formula  space group  case  theory  V/N [Å3/atom]  measured
Ba₃Al₂Si₂  Immm  under biaxial strain of +3% in the (100) plane  DFT (PBEsol)  32.0  unstrained Ba3Al2Si2 (Immm): volume 29.86 Å³/atom (diffraction)